Calculated properties

Compound  Space group  System  Method  Remark  Result  lab value
TaRuCu₂  P4/mmm, #123  -  MS2  -  density of states within about 0.2 eV of the Fermi energy 0.555 states/eV per atom; mean carrier speed at the Fermi energy 3.816 10⁵ m/s  -
Si₂CGe  P3m1, #156  -  LDA  -  density of states within about 0.2 eV of the Fermi energy 0.249 states/eV per atom  -
CoSe  Fm-3m, #225  P = 3 GPa  r²SCAN  -  density of states within about 0.2 eV of the Fermi energy 0.991 states/eV per atom; mean carrier speed at the Fermi energy 4.985 10⁵ m/s  -
CoNiO₂  R-3m, #166  under biaxial strain of +1.2% in the (11-20) plane  GGA-PBEsol  -  density of states within about 0.2 eV of the Fermi energy 0.663 states/eV per atom; mean carrier speed at the Fermi energy 1.341 10⁵ m/s; spin polarization P close to the Fermi level -97.62 %; highest spin moment of any atom 2.368 μB  -
NbMoPt6  P-6m2  -  r²SCAN  -  density of states within about 0.2 eV of the Fermi energy 0.543 states/eV per atom  -
Au3Zn  Pm-3m  -  GGA-PBE  -  density of states within about 0.2 eV of the Fermi energy 0.325 states/eV per atom; mean carrier speed at the Fermi energy 9.959 10⁵ m/s; Voigt–Reuss–Hill shear modulus 17.78 GPa; Young's modulus E in the Hill approximation 51.01 GPa; stiffness matrix element C11 144.5 GPa; stiffness matrix element C12 122.4 GPa  -
B2 ScRu  Pm-3m, #221  under biaxial strain of +2% in the (111) plane  GGA-PBEsol  -  density of states within about 0.2 eV of the Fermi energy 0.925 states/eV per atom; mean carrier speed at the Fermi energy 5.094 10⁵ m/s; strain energy per atom 8.118 meV atom⁻¹; avg. in-plane stress (+ = tension) 4.130 GPa  -
TaWO4  Cmmm  -  LDA  -  density of states within about 0.2 eV of the Fermi energy 0.441 states/eV per atom  -
fluorite-type LuH2  Fm-3m  -  LDA  -  density of states within about 0.2 eV of the Fermi energy 0.193 states/eV per atom; mean carrier speed at the Fermi energy 7.102 10⁵ m/s  -
TaVO₄  Cmmm, #65  -  GGA-PBE  -  density of states within about 0.2 eV of the Fermi energy 0.508 states/eV per atom; spin polarization P close to the Fermi level 95.05 %  -
TiWTe₄  P-6m2, #187  -  rev-vdW-DF2  doubtful: the k-mesh, or the interpolation on it, may be too coarse  density of states within about 0.2 eV of the Fermi energy 0.326 states/eV per atom  -
Fe₂SbBr  R-3m, #166  -  AM05  -  density of states within about 0.2 eV of the Fermi energy 1.501 states/eV per atom; mean carrier speed at the Fermi energy 1.854 10⁵ m/s; spin polarization P close to the Fermi level -63.46 %; highest spin moment of any atom 2.453 μB  -
Ta3W2C5  I4/mmm  -0.8% biaxial strain in the (001) plane  GGA-PBE  -  density of states within about 0.2 eV of the Fermi energy 0.332 states/eV per atom; strain energy per atom 3.813 meV atom⁻¹; avg. in-plane stress (+ = tension) -7.082 GPa  -
monoclinic TiO  C2/m, #12  under biaxial strain of -2% in the (001) plane  GGA-PBE  doubtful: the average over energy may be far from the value at the Fermi level itself, and can even change the other way  density of states within about 0.2 eV of the Fermi energy 0.337 states/eV per atom  -
Mo₂Co₂NiSi₄  P3m1, #156  -  MS2  -  density of states within about 0.2 eV of the Fermi energy 0.467 states/eV per atom  -
MoPdGe  P4/nmm  -  LDA  -  density of states within about 0.2 eV of the Fermi energy 0.645 states/eV per atom  -
Fe2Pd  I4/mmm  on the lattice of Fe2Ni  WC  -  density of states within about 0.2 eV of the Fermi energy 1.232 states/eV per atom; mean carrier speed at the Fermi energy 3.256 10⁵ m/s  -
B2 HfCo  -  -  GGA-PBEsol  -  density of states within about 0.2 eV of the Fermi energy 0.987 states/eV per atom; highest spin moment of any atom 0.725 μB  -
PdAuZn₂Ge₂  R3m, #160  -  GGA-PBEsol  -  density of states within about 0.2 eV of the Fermi energy 0.337 states/eV per atom  -
Cr₃SnP  P-42₁m, #113  -  LDA  doubtful  density of states within about 0.2 eV of the Fermi energy 0.647 states/eV per atom; spin polarization P close to the Fermi level 35.27 %; highest spin moment of any atom 1.897 μB  -
Ag₄Bi  Ccce, #68  P = 1 GPa  PW91  -  density of states within about 0.2 eV of the Fermi energy 0.316 states/eV per atom  -
Hf₂Zr₂CN₃  R3m, #160  +3% strain along [0001], no Poisson relaxation  GGA-PBEsol  -  density of states within about 0.2 eV of the Fermi energy 0.280 states/eV per atom; strain energy per atom 14.34 meV atom⁻¹; uniaxial stress (tension positive) 13.02 GPa  -
CoBi₂Te₄  R-3m, #166  -  LDA  -  density of states within about 0.2 eV of the Fermi energy 0.567 states/eV per atom; highest spin moment of any atom 0.000 μB  -
hcp Ni  -  -  LDA  -  density of states within about 0.2 eV of the Fermi energy 2.097 states/eV per atom; spin polarization P close to the Fermi level -82.07 %; highest spin moment of any atom 0.618 μB  Ni (Fm-3m): ordered moment 0.6 μB (for Ni, reduced to saturation at 0 K)